Simulation summary

compound & symmetry & system & experiment & method & remark & result \\
\hline
Tl$_{4}$AsP$_{3}$S$_{8}$Se$_{8}$ & C2 & - & - & PBEsol & - & formation enthalpy -0.1 eV per atom \\
Li$_{3}$SbTe$_{4}$ & Cmmm & - & - & r2SCAN & - & ρ 5.266 g/cm3; ⟨d$_{NN}$⟩ 2.985 Å; cell length a 6.770 Å; b lattice parameter 11.99 Å; unit cell dimension c 5.073 Å; average distance from the Li site to its 6 nearest neighbors 3.020 Å \\
Hf$_{3}$InO & Cmcm & - & - & r2SCAN & - & ρ 12.57 g/cm3; ⟨d$_{NN}$⟩ 2.385 Å; cell length a 3.263 Å; b lattice parameter 11.49 Å; unit cell dimension c 9.386 Å; average distance from the Hf site to its 2 nearest neighbors 2.260 Å \\
Ge$_{2}$Si$_{11}$C & Imm2 & pressurized to 3 GPa & - & r2SCAN & - & average volume per atom 18 Å³/atom \\
ordered Ta$_{0.5}$Nb$_{0.5}$Pd$_{2}$ & Cmmm & - & - & r2SCAN & - & formation enthalpy -0.4 eV per atom \\
CoSn & Pm-3m & in the CoAl lattice & - & vdW-DF-cx & - & C$_{44}$ 175.3 GPa; Poisson's ratio (Voigt–Reuss–Hill average) 0.385; aggregate compressional wave velocity V$_{P}$ 7.103 km s⁻¹; transverse wave speed c$_{T}$ in a polycrystalline solid 3.068 km s⁻¹; Debye temperature (elastic) 459.5 K \\
Ti2FeNi9 & P4/mmm & - & - & r2SCAN+rVV10 & doubtful: it includes the strain energy of another functional's geometry & formation enthalpy -0.3 eV per atom \\
ε-In$_{2}$S$_{3}$ & - & [11-20]–[1-100] shear strain: +3.6% & - & HSE06 & - & electron band mass 0.11 m₀ \\
Sn2Si7C & R3m & - & - & PET-OMat-S (machine-learned potential) & - & formation enthalpy 0.2 eV per atom \\
CoIr$_{5}$Si$_{3}$ & I-4m2 & - & - & HSE12s & - & D(E) averaged from about 0.2 eV below to about 0.2 eV above E$_{F}$ 0.336 states/eV per atom \\
VSiC$_{2}$ & P3m1 & [11-20] axis strained uniaxially by +1% & - & r2SCAN & - & D(E) averaged from about 0.4 eV below to about 0.4 eV above E$_{F}$ 0.360 states/eV per atom; E(ε) − E(0) 1.147 meV/atom; longitudinal stress in uniaxial tension (+) or compression (−) 3.309 GPa \\
Zr$_{4}$PdSi$_{4}$ & C2/m & - & - & r2SCAN & - & formation enthalpy -1.0 eV per atom \\
BaGe$_{3}$O$_{4}$ & P-62c & - & - & WC & - & calculated lowest direct band-gap energy E$_{dir}$ 1.995 eV \\
Se$_{3}$Te$_{2}$ & Cc & (001) in-plane biaxial strain of +1.2% & - & rev-vdW-DF2 & - & longest Se–neighbour distance in the first coordination sphere 2.641 Å; lattice strain perpendicular to the (001) planes -0.388 % \\
Ba3SrGe2O6 & P-3m1 & -2% biaxial strain in the (10-10) plane & - & rev-vdW-DF2 & doubtful & electron band mass 1.18 m₀ \\
Ti4CoCu8Al3 & P4/mmm & at 8 GPa & - & HSEsol & doubtful: the cell isn't fully relaxed & net spin moment 0.4 μB per atom \\
AlB$_{4}$N$_{5}$ & I-4 & [001] axis strained uniaxially by +3% & - & r2SCAN & - & hole eff. mass (directional harmonic avg.) 0.581 m₀; E(ε) − E(0) 10.03 meV/atom; longitudinal stress in uniaxial tension (+) or compression (−) 16.56 GPa \\
SrB6 & Pm-3m & -2.25% uniaxial strain along [110], other dimensions held & - & r2SCAN & - & E(ε) − E(0) 5.321 meV/atom; longitudinal stress in uniaxial tension (+) or compression (−) -7.180 GPa \\
Sb$_{2}$RuFeO$_{6}$ & Cm & uniaxial strain ∥ [100]: -4.5%, transverse dimensions constant & - & PBEsol & doubtful & E(ε) − E(0) 12.71 meV/atom; longitudinal stress in uniaxial tension (+) or compression (−) -6.552 GPa \\
tetragonal AlGeTaO6 & P4_2nm, tetragonal & - & - & PBEsol & - & formation enthalpy -2.6 eV per atom \\
Cd$_{2}$Zn$_{3}$Se$_{3}$Te$_{2}$ & Cm & - & - & HSE06 & - & average distance from the Cd site to its 4 nearest neighbors 2.714 Å \\
CS$_{2}$ & Pa-3 & - & - & LDA & - & average volume per atom 14 Å³/atom \\
Ti$_{3}$O & P-31c & - & - & HSE06 & - & calculated bandgap 0.0 eV \\
MgH$_{12}$TeO$_{9}$ & R3 & - & - & PBEsol & - & average volume per atom 9 Å³/atom \\
PuSi$_{2}$ & P6/mmm & - & PuSi2 (I41/amd): volume = 17.99 Å³/atom (diffraction) & PBEsol & not the ground state & average volume per atom 18 Å³/atom \\
Ti7Ge4 & R-3m & - & - & MACE-MPA-0 (machine-learned potential) & - & lowest q = 0 optical phonon frequency ν$_{opt}$ (minus sign if imaginary) -33.11 cm-1 \\
Cu4AgAl5 & P4/mmm & - & - & HSE06 & - & D(E) averaged from about 0.2 eV below to about 0.2 eV above E$_{F}$ 0.254 states/eV per atom \\
ZrPd$_{2}$Cu & I4/mmm & (110) in-plane biaxial strain of -4.5% & - & EAM (force field) & doubtful: it relaxed to a cell whose proportions differ from the given one's by over 8% & average volume per atom 16 Å³/atom \\
Cu2SnSTe2 & P3m1 & - & - & PBEsol & - & bulk elastic modulus 77 GPa \\
H$_{3}$CdSI$_{3}$ & P1 & - & - & rev-vdW-DF2 & - & formation enthalpy -0.4 eV per atom \\
Ta$_{2}$Pd$_{2}$AlIn & P-4m2 & - & - & LDA & - & lowest q = 0 optical phonon frequency ν$_{opt}$ (minus sign if imaginary) 110.4 cm-1 \\
In$_{2}$AlPAs$_{2}$ & P3m1 & pressurized to 3 GPa & - & PBEsol & - & average volume per atom 24 Å³/atom \\